DFT results

Cs2Ge2SiO7 (Pmn21) / r2SCAN+rVV10 / bulk modulus 65 GPa
Na4MgAl2GeO8 (Pc, #7) / r2SCAN meta-GGA / formation energy -2.50 eV/atom
MgHfF6 (R-3, #148) / r2SCAN meta-GGA / density 4.38 g/cm³ / energy above competing phases -10 meV/atom / cohesive energy 5.66 eV/atom
Ba2Sr2NiFeMo2O12 (Pmmm, #47) / r2SCAN meta-GGA / shear modulus 76 GPa / Young's modulus 195 GPa
Mo3Sb6As (I4/mmm, #139) / r2SCAN+rVV10 / density 8.49 g/cm³ / energy above competing phases 66 meV/atom / cohesive energy 3.80 eV/atom / states at Fermi level 0.84 per eV per atom
MnTi3Te6 (R-3), interstitial H / r2SCAN meta-GGA / binding energy of one added H atom -0.47 eV / volume that one added H atom takes up 5.2 Å³ / change of the cell's net moment with one H atom added 1 μB
Nb2MoO8 (P1, #1) / r2SCAN meta-GGA / magnetic moment 0.00 μB/atom
CsCrTe (P4/nmm), (001) surface / r2SCAN+rVV10 / work function 1.58 eV
Na4(BH4)3Br (P2/c, #13), (100) surface plane / r2SCAN+rVV10 / semilocal electron affinity 0.65 eV / semilocal ionisation energy 6.99 eV
Cs2NH2 (C2), (001) surface / r2SCAN+rVV10 / surface energy 0.12 J/m2
Hf3SiO8 (I-42m, #121) / the Bethe-Salpeter equation (on r2SCAN's bands) / binding energy of the lowest singlet exciton by the Bethe-Salpeter equation 0.964 eV / height of the first bright exciton above the lowest singlet 415 meV / separation of the lowest singlet from the first that isn't dark 311 meV / height of the lowest singlet exciton above the lowest triplet 40.0 meV
weberite-type La3TaO7 (Cmcm, #63) / HSE06 hybrid DFT / magnetic moment 0.00 μB/atom
Ba2Ru3Ge3 (P6_3/mcm, #193) / r2SCAN+rVV10 / largest atomic moment 0.65 μB / magnetisation 0.00 T / size of the spin polarisation at Fermi level 0.00 % / lead of parallel spins over the best other order -10 meV per magnetic atom
Cs2BaCaH6 (Fm-3m, #225) / PBEsol ΔSCF, scaled to measurement / estimated energy of Ce³⁺'s lowest 4f-5d absorption 2.18 eV
ScZr2N3 (Pnma, #62), H_i / r2SCAN meta-GGA / binding energy of one added H atom -1.49 eV / volume that one added H atom takes up 2.9 Å³ / change of the cell's net moment with one H atom added 0.00 μB
Ni2GaSi3 (P-4m2) / r2SCAN meta-GGA / density 5.65 g/cm³ / energy above competing phases -2 meV/atom / cohesive energy 4.74 eV/atom / states at Fermi level 0.17 per eV per atom
Ti3BN (P21/m), (10-2) surface / r2SCAN meta-GGA / surface energy 2.59 J/m2
cubic Laves phase ThIr2, compare: mixture / DFT (PBEsol) / volume in PBEsol 18.42 Å³ per atom / formation energy in PBEsol -0.795 eV per atom [experimental value: volume = 18.73 Å³/atom (diffraction), formation enthalpy = -234 kJ/mol (high-temperature direct synthesis calorimetry)]
Cd3BeS4 (I-42m, #121) / r2SCAN meta-GGA / bulk modulus 68 GPa
ZrMnAl (Imma, #74), compare: structure / DFT (PBEsol) / volume in PBEsol 15.31 Å³ per atom / formation energy in PBEsol -0.316 eV per atom / largest moment on an atom in PBEsol 0.00 μB
VW8O25 (P2_1/m, #11) / r2SCAN meta-GGA / volume 13.6 Å³/atom
Sc5O7 (C2/m, #12) / r2SCAN meta-GGA / calculated band gap 0.00 eV
2H-TaS2 (P63/mmc) / r2SCAN+rVV10 (remark: the magnetic order is undecided) / largest atomic moment 0.30 μB / size of the spin polarisation at Fermi level 52 %
ScTaFe2 (Fm-3m, #225) / r2SCAN meta-GGA / shear modulus 83 GPa / Young's modulus 200 GPa